## CrNbC2 (Pmm2)
DFT-HSE06 results
density of electronic states g(E) within roughly 0.2 eV on either side of the Fermi level: 0.511 states/eV per atom
mean Fermi velocity ⟨v$_{F}$⟩: 3.547 10⁵ m/s
G$_{Hill}$: 116.0 GPa
isotropic Young's modulus in the Voigt–Reuss–Hill (VRH) scheme: 310.9 GPa
Voigt-Reuss-Hill Poisson ratio ν$_{VRH}$: 0.340
polycrystalline P-wave velocity: 8.136 km/s

## CsGaSbH (P3m1)
SevenNet-l3i5+D3(BJ) (machine-learned potential) results
G$_{Hill}$: 11.23 GPa
isotropic Young's modulus in the Voigt–Reuss–Hill (VRH) scheme: 29.58 GPa
elastic constant C$_{11}$: 44.44 GPa
elastic constant C$_{12}$: 17.41 GPa
elastic constant C$_{13}$: 19.57 GPa
elastic constant C$_{33}$: 40.95 GPa

## NiZnAl$_{4}$ (I4$_{1}$/amd)
DFT-r2SCAN results
density of electronic states g(E) within roughly 0.4 eV on either side of the Fermi level: 0.296 states/eV per atom

## wurtz-stannite CZSiS, (001) in-plane biaxial strain of +0.75%
PET-MAD-S 1.6 (machine-learned potential) results
volume: 18 Å³ per atom
experiment: unstrained Cu2ZnSiS4 (Pmn21): volume = 18.26 Å³/atom (296 K, diffraction)

## ordered CrS$_{1.5}$Se$_{0.5}$ (P3m1)
DFT (LDA) results
computed minimum vertical band gap: 0.547 eV

## Fr$_{2}$KI$_{3}$ (P-3m1)
HSEsol results
computed band gap: 4.4 eV

## Hg$_{2}$Mg$_{2}$STe$_{2}$Se (Amm2)
DFT-PBEsol results
remark: without LO-TO splitting
highest phonon wavenumber at q = 0 (without LO–TO splitting): 314 cm⁻¹

## Sr$_{3}$SeTe$_{2}$ (P-3m1)
DD-PBE0 results
computed band gap: 2.7 eV

## Pb$_{2}$HfTiO$_{6}$ (Cm)
LDA+U results
direction-averaged hole mass m$_{h}$ (harmonic mean): 1.150 m₀
formation energy referenced to the Ima2 phases of PbHfO$_{3}$ and PbTiO$_{3}$: 6.000 meV atom⁻¹

## TiRhNiCu (Pmmm)
DFT-r2SCAN results
remark: without LO-TO splitting
highest phonon wavenumber at q = 0 (without LO–TO splitting): 265 cm⁻¹

## Mg3CdZr4Zn4 (I4mm)
AM05 results
density of electronic states g(E) within roughly 0.4 eV on either side of the Fermi level: 0.577 states/eV per atom

## Pd$_{3}$In$_{2}$ (P-3m1)
DFT-PBEsol results
E$_{f}$: -0.4 eV atom⁻¹

## FePtNi10 (C2/m)
HISS results
volume: 12 Å³ per atom

## RuPt$_{2}$Al$_{4}$ (R-3m), +2% strain along the [0001] axis, no transverse cell relaxation
DFT-r2SCAN results
remark: without LO-TO splitting
highest phonon wavenumber at q = 0 (without LO–TO splitting): 338 cm⁻¹

## PdAuNiSn$_{2}$ (P3m1)
PET-OMat-S (machine-learned potential) results
remark: without LO-TO splitting
highest phonon wavenumber at q = 0 (without LO–TO splitting): 198 cm⁻¹

## Ge2Si3 (R-3m)
DFT-r2SCAN results
remark: doubtful
phonon thermal conductivity along the c-axis at 300 K: 56.71 W m⁻¹ K⁻¹